{"formula": "ScYAl2O6", "sg": "P4/mmm, #123", "xc": "optB88-vdW", "electron band mass [m_0]": 0.72}
{"formula": "delafossite AgAlO2", "sg": "R-3m", "xc": "DFT-r2SCAN", "calculated electronic band gap [eV]": 1.40, "experimental value": "band gap 3.2 eV (3-layer polytype, powder, diffuse reflectance)"}